DFT results

[PBEsol] fluorite-type nickel disilicide, -2.25% uniaxial strain along [001]: ab-plane electron-phonon resistivity at 300 K = 10.75 μΩ cm, phonon-limited resistivity along the c axis at 300 K = 11.70 μΩ cm, electron-phonon mass enhancement parameter λ = 0.268, average distance an electron travels between collisions at 300 K = 13.51 nm; vs lab value: unstrained NiSi2 (Fm-3m): resistivity = 50 μΩ cm (approximate value, silicide formed at 750 C)
[PBEsol] CaPd2Si2 (space group I4/mmm), on the lattice of CaNi2Si2: ab-plane electron-phonon resistivity at 300 K = 22.12 μΩ cm, phonon-limited resistivity along the c axis at 300 K = 14.05 μΩ cm, electron-phonon mass enhancement parameter λ = 0.380, average distance an electron travels between collisions at 300 K = 7.595 nm
[PBEsol] Nb2B (space group P-3m1), on the lattice of Nb2C: ab-plane electron-phonon resistivity at 300 K = 17.68 μΩ cm, phonon-limited resistivity along the c axis at 300 K = 37.15 μΩ cm, electron-phonon mass enhancement parameter λ = 0.518, average distance an electron travels between collisions at 300 K = 5.015 nm
[PBEsol] hcp Y (space group P63/mmc), at 1.5 GPa: ab-plane electron-phonon resistivity at 300 K = 73.33 μΩ cm, phonon-limited resistivity along the c axis at 300 K = 34.46 μΩ cm, electron-phonon mass enhancement parameter λ = 0.788, average distance an electron travels between collisions at 300 K = 1.987 nm; vs lab value: Y (hexagonal, P63/mmc) at ambient pressure: resistivity = 72 μΩ cm (in the basal plane); Y (α, P63/mmc) at ambient pressure: electron–phonon coupling constant = 0.3; Y (α, hcp, P63/mmc) at ambient pressure: resistivity = 35 μΩ cm (along c, 298 K)
[PBEsol] hcp zinc (space group P6_3/mmc): ab-plane electron-phonon resistivity at 300 K = 5.203 μΩ cm, phonon-limited resistivity along the c axis at 300 K = 5.815 μΩ cm, electron-phonon mass enhancement parameter λ = 0.390, average distance an electron travels between collisions at 300 K = 18.42 nm; vs lab value: resistivity = 5.8 μΩ cm (hexagonal, single crystal, in the basal plane), resistivity = 5.83 μΩ cm (single crystal, along c, 273 K), electron–phonon coupling constant = 0.38 (by McMillan's formula, from Tc and Debye temperature, mu* = 0.1)
[PBEsol] NbWMo (space group I4mm): ab-plane electron-phonon resistivity at 300 K = 3.558 μΩ cm, phonon-limited resistivity along the c axis at 300 K = 4.446 μΩ cm, electron-phonon mass enhancement parameter λ = 0.193, average distance an electron travels between collisions at 300 K = 24.28 nm
[PBEsol] hexagonal close-packed rhenium, at 7.5 GPa: ab-plane electron-phonon resistivity at 300 K = 12.77 μΩ cm, phonon-limited resistivity along the c axis at 300 K = 8.980 μΩ cm, electron-phonon mass enhancement parameter λ = 0.633, average distance an electron travels between collisions at 300 K = 5.996 nm; vs lab value: Re (P63/mmc) at ambient pressure: resistivity = 17.5 μΩ cm (single crystal, in the basal plane, 275 K), electron–phonon coupling constant = 0.46 (by McMillan's formula, McMillan formula from Tc and Debye temperature); Re (hcp, P63/mmc) at ambient pressure: resistivity = 17.63 μΩ cm (single crystal, along c, 300 K)
[r²SCAN] TaMo3 (space group P4/mmm), on the lattice of WMo3: ab-plane electron-phonon resistivity at 300 K = 4.176 μΩ cm, phonon-limited resistivity along the c axis at 300 K = 4.097 μΩ cm, electron-phonon mass enhancement parameter λ = 0.248, average distance an electron travels between collisions at 300 K = 19.89 nm